| crystal | space group | case | method | remark | result | experimental value |
|---|---|---|---|---|---|---|
| HfCuAl2 | P4/mmm | - | PBEsol | - | DOS within ~0.2 eV of EF 0.361 states/eV per atom; mean carrier speed at the Fermi energy 6.140 10⁵ m/s; Hill shear modulus 79.47 GPa; VRH-averaged elastic modulus E 196.5 GPa; single-crystal elastic constant C11 208.4 GPa; single-crystal elastic constant C12 86.81 GPa | - |
| NbSi3C3Sn | Pm | - | rSCAN | - | DOS within ~0.2 eV of EF 0.318 states/eV per atom | - |
| hexagonal MnCoGe | - | +2.4% biaxial strain in the (10-10) plane | r2SCAN | - | DOS within ~0.2 eV of EF 0.375 states/eV per atom; spin polarization near the Fermi level -0.06 %; maximum local spin moment 3.710 μB; elastic strain energy 10.48 meV/atom; average in-plane stress (tensile positive) 5.386 GPa | MnCoGe (hexagonal Ni2In-type, P63/mmc): ordered moment 2.4 μB (for Mn, NMR) |
| Mg3Cu2Ag3 | P-62m | - | PBEsol | - | DOS within ~0.2 eV of EF 0.324 states/eV per atom | - |
| La3ZrO | Pm-3m | - | r2SCAN | - | DOS within ~0.2 eV of EF 0.945 states/eV per atom; Drude plasma energy ħω_p averaged over directions 3.800 eV; bulk resistivity × MFP, directional mean 14.44 10⁻¹⁶ Ω m² | - |
| LaAgNiZn | R3m | on the lattice of LaRhNiZn | HSE06 | - | DOS within ~0.2 eV of EF 0.481 states/eV per atom; mean carrier speed at the Fermi energy 5.492 10⁵ m/s | - |
| B2 YZn | - | - | rev-vdW-DF2 | - | DOS within ~0.2 eV of EF 1.147 states/eV per atom; mean carrier speed at the Fermi energy 2.950 10⁵ m/s; Hill shear modulus 33.79 GPa; VRH-averaged elastic modulus E 86.02 GPa; single-crystal elastic constant C11 93.96 GPa; single-crystal elastic constant C12 47.67 GPa | C11 94 GPa, C12 46.5 GPa (single crystal, single-crystal measurement) |
| CaCr2As2 | P-3m1 | - | SCAN | not the ground state | DOS within ~0.2 eV of EF 0.254 states/eV per atom; spin polarization near the Fermi level 99.86 %; maximum local spin moment 3.873 μB | - |
| PtGe2 | Pnnm | - | r2SCAN-L | - | DOS within ~0.2 eV of EF 0.381 states/eV per atom | - |
| ZrTiAgIn | P4mm | on the lattice of ZrTiCuIn | LDA | - | DOS within ~0.2 eV of EF 0.769 states/eV per atom | - |
| CaMgAgY | F-43m | - | WC | - | DOS within ~0.2 eV of EF 0.736 states/eV per atom; mean carrier speed at the Fermi energy 3.981 10⁵ m/s | - |
| CoCu2In2 | P3m1 | - | PBEsol | - | DOS within ~0.2 eV of EF 0.740 states/eV per atom; spin polarization near the Fermi level -24.00 % | - |
| Ga2Al2N3As | P3m1 | +3% biaxial strain in the (0001) plane | PBEsol | - | DOS within ~0.2 eV of EF 0.103 states/eV per atom; elastic strain energy 15.95 meV/atom; average in-plane stress (tensile positive) 5.968 GPa | - |
| Mo3SSe3Te2 | P3m1 | on the lattice of Zr3SSe3Te2 | r2SCAN | - | DOS within ~0.2 eV of EF 0.558 states/eV per atom; spin polarization near the Fermi level 94.16 %; maximum local spin moment 2.068 μB | - |
| Sc2SeO | R-3m | - | WC | - | DOS within ~0.2 eV of EF 0.209 states/eV per atom; mean carrier speed at the Fermi energy 2.631 10⁵ m/s | - |
| WV2C2 | R-3m | on the lattice of TiV2C2 | r2SCAN | - | DOS within ~0.2 eV of EF 0.686 states/eV per atom | - |